DFT results

Q: What does r²SCAN+rVV10 give for MnSnO4 [P2_1/c]?
A: The total magnetic moment per atom is 0.00 Bohr magnetons per atom.

Q: What does derived from HSE06, and from the study of self-trapping (r²SCAN, with the carrier's self-interaction removed), with any spin-orbit correction give for Na4Mg4GaAl3H24 [P-31c]?
A: The calculated Eg (incl. any SOC shift) − STH level depth is 0.50 eV.

Task: estimate the r²SCANh result for TlCu14In7Ga6O28 [P-3].
Answer: calculated band gap 1.43 eV

Q: What does r2SCAN give for Ba3Ta2VO9 [P-3m1]?
A: The formation enthalpy is -3.23 eV/atom.

Task: estimate the r²SCAN+rVV10 result for Cs2La3BiTe4 [Cmmm].
Answer: density ρ 5.68 g/cm3 and cohesive energy Ec 4.30 eV/atom

Task: estimate the HSE06 result for Tl4Sn3O12 [P-1].
Answer: calculated band gap 1.20 eV

Q: What does r2SCAN give for Mo2GaB2 [Cmmm]?
A: The total magnetic moment per atom is 0.00 Bohr magnetons per atom.

Q: What does r2SCAN give for Ni2BeSi [P2_1]?
A: The total magnetic moment per atom is 0.00 Bohr magnetons per atom.

Q: What does r2SCAN give for ordered ScSb0.5As0.5 [P4/nmm]?
A: The rigidity modulus is 48 GPa and the modulus of elasticity is 120 GPa.

Task: estimate the r2SCAN result for Ac4SbSi2O8F [P2_1/m].
Answer: V/N 17.9 Å³ per atom

Q: What does r²SCAN+U give for La7AgCu16O32 [P2] (remark: the magnetic order is undecided)?
A: The largest atom-resolved magnetic moment is 0.61 μ_B, the saturation magnetization is 0.10 T, the abs((N_↑ − N_↓)/(N_↑ + N_↓)) at EF is 100 % and the FM stabilisation energy against the most favourable competing order is 4 meV per magnetic atom.

Q: What does DD-RSH-CAM with spin-orbit coupling give for ZnSnP2 [Pmc2_1]?
A: The calculated band gap is 1.44 eV.
Measurements on ZnSnP2 (I-42d) find a band gap of 1.69 eV (295 K, band-to-band photoluminescence).

Task: estimate the LDA result for a dilute Cu solute in gamma-MoC.
Answer: copper heat of solution 3.81 eV, dissolution energy of copper at saturation 3.81 eV, misfit volume of Cu -1.2 Å3 and change in heat of solution ΔH_sol on going from the elemental reference to saturation 0.00 eV

Task: estimate the r²SCAN+rVV10 result for the (102) facet of Tb5Ag2Sb [I4/mcm].
Answer: work function φ 3.26 eV

Q: What does r2SCAN give for the (001) surface of MgInAs [P21/m]?
A: The E_surf is 0.41 J/m².

Task: estimate the r2SCAN result for Y5TaWO12 [P-1].
Answer: V/N 13.3 Å³ per atom